According to r2SCAN, rhombohedral Mg3 Rh4 Sc1 [R-3m] has an average volume per atom of 15 Å3/atom.
According to r2SCANh, wollastonite (CaSiO3) [P-1] has an average volume per atom of 13 Å3/atom. In the lab, CaSiO3 (P-1) shows a volume of 12.56 Å³/atom (diffraction).
At the r2SCAN+rVV10 level, GeS2 [Ibam] shows an average volume per atom of 26 Å3/atom. Experimentally, GeS2 (I-42d) has a volume of 22.88 Å³/atom (diffraction).
According to optB86b-vdW, La4Ir [I41/amd] has an average volume per atom of 33 Å3/atom.
At the r2SCAN level, orthorhombic Co1 La1 Ni4 [Cmmm] shows an average volume per atom of 14 Å3/atom.
According to r2SCAN, tetragonal Mn2 Pt9 Sb1 [P4/mmm] has an average volume per atom of 16 Å3/atom.
According to r2SCAN, rhombohedral Nb2 O8 Sr3 [R-3m] has an average volume per atom of 16 Å3/atom.
According to r2SCAN, orthorhombic Co1 Ge1 Hf1 [Pnma] has an average volume per atom of 15 Å3/atom.